[DFT-r2SCAN] Fe4RuIrAl6 (space group I4/mmm): magnetization M = 0.55 Bohr magnetons per atom
[r²SCAN+rVV10] W2MnS4Se2 (space group P3m1) (remark: not the ground state): magnetization M = 0.33 Bohr magnetons per atom
[optPBE-vdW] Mn₂CoIn (space group F4̄3m, no. 216), -1% equibiaxial strain in (111) (remark: not the ground state): magnetization M = 1.95 Bohr magnetons per atom; vs lab value: unstrained Mn2CoIn (F-43m): saturation moment per atom 0.475 μB (polycrystal, 5 K, SQUID)
[AM05] TiAgCu (space group I4mm): magnetization M = 0.01 Bohr magnetons per atom
[r²SCAN+rVV10] CuMg₂As₂O₈ (space group P1̄, no. 2): magnetization M = 0.08 Bohr magnetons per atom
[DFT-r2SCAN] MnAu₄ (space group I4/m, no. 87), fixed TiAu₄ cell: magnetization M = 0.87 Bohr magnetons per atom; vs lab value: unstrained MnAu4 (Ni4Mo type, I4/m): saturation moment per atom 0.83 μB (0 K, ordered state)
[DFT-HSE06] CaReF6 (space group R-3), +2% biaxial strain in the (11-20) plane: magnetization M = 0.38 Bohr magnetons per atom
[LAK] BaIrSiO₆ (space group P312, no. 149): magnetization M = 0.33 Bohr magnetons per atom
[mTASK] Ti₃ZnAl₃Si₂ (space group P6̄2m, no. 189), fixed Sc₃ZnAl₃Si₂ cell: magnetization M = 0.52 Bohr magnetons per atom
[rSCAN] VPt3 (space group Pm-3m): magnetization M = 0.33 Bohr magnetons per atom; vs lab value: saturation moment per atom 0.0253 μB (Cu3Au type, atomically ordered)
[HISS] FeGe₂ (space group Fmmm, no. 69): magnetization M = 0.00 Bohr magnetons per atom
[HSEsol] GdPdZn2Al (space group Imm2): magnetization M = 1.48 Bohr magnetons per atom
[DFT-HSE06] Ba₂Eu₂InGa₃Al₄ (space group I4mm, no. 107): magnetization M = 1.17 Bohr magnetons per atom
[DFT-PBEsol] MgCrBr6 (space group R-3): magnetization M = 0.25 Bohr magnetons per atom
[r²SCAN+rVV10] Mn₂AlB₂ MAB phase, uniaxial [100] strain of -1%: magnetization M = 0.19 Bohr magnetons per atom
[BLYP] MnPt₅Fe₂ (space group I4/mmm, no. 139) (remark: not the ground state): magnetization M = 1.44 Bohr magnetons per atom
[DFT-PBEsol] MnPd2In (space group Fm-3m), +1.5% biaxial strain in the (001) plane, other dimensions held: magnetization M = 1.05 Bohr magnetons per atom
[DFT-PBEsol] MnAs₂ (space group Pnnm, no. 58): magnetization M = 0.33 Bohr magnetons per atom
[N12] MnMg₃Se₄ (space group P4̄2m, no. 111): magnetization M = 0.00 Bohr magnetons per atom
[TM] ScFeO₃ (space group Amm2, no. 38) (remark: not the ground state): magnetization M = 0.94 Bohr magnetons per atom
[DFT-PBEsol] L12 PtNi₃ (space group Pm3̄m, no. 221), +1% equibiaxial strain in (001): magnetization M = 0.61 Bohr magnetons per atom; vs lab value: unstrained PtNi3 (Cu3Au type (L1_2), ordered, Pm-3m): saturation moment per atom 0.38 μB (annealed, ordered; extrapolated to 0 K)
[DFT-r2SCAN] PdFeOTe (space group P4/nmm, no. 129) (remark: doubtful: it relaxed to a cell whose proportions differ from the given one's by over 8%): magnetization M = 1.08 Bohr magnetons per atom
[DFT-r2SCAN] InNi₂Sn (space group P4/mmm, no. 123), fixed PdNi₂Sn cell: magnetization M = 0.00 Bohr magnetons per atom
[vdW-DF-cx] Heusler Co₂MnGa (space group Fm3̄m, no. 225), -2% equibiaxial strain in (111): magnetization M = 1.02 Bohr magnetons per atom; vs lab value: unstrained Co2MnGa (Fm-3m): saturation moment per atom 1.02 μB